Calculated properties

compound	symmetry	case	theory	result	measured
fluorite-type CoSi2	-	-	PBEsol	a 5.327 Å	a = 5.37 Å (CaF2 type)
CNiO3	#167	Au_Ni center, 1 in 8	PBEsol	a 4.616 Å; c 14.78 Å; average distance from the dopant site to its 6 nearest neighbors 2.259 Å; ΔV_atom/V_atom 3.947 %	-
O5Sb2	#15	-	r2SCAN	a 12.69 Å; cell parameter along the b axis 4.802 Å; c 5.450 Å	a = 12.65, b = 4.78, c = 5.42 Å (powder, X-ray diffraction, on the paper's own axes)
CGe2Si5	#160	-	PBE	a 3.746 Å; c 37.00 Å	-
MoTaS2Se2	P3m1	-	PBE+D3(BJ)	a 3.290 Å; c 12.34 Å	-
CHf2N	#123	-	PBE	a 3.247 Å; c 4.589 Å	-
B6Ta5	#65	-	r2SCAN	a 3.144 Å; cell parameter along the b axis 22.65 Å; c 3.287 Å	a = 3.139, b = 22.602, c = 3.289 Å (diffraction, on the paper's own axes)
Br3Cl3PtRb2	#160	-	PBE	a 7.454 Å; c 18.15 Å; ρ_calc 4.061 g/cm^3; mean nearest-neighbour (NN) spacing 2.705 Å; average distance from Rb to its 12 nearest neighbors 3.726 Å	-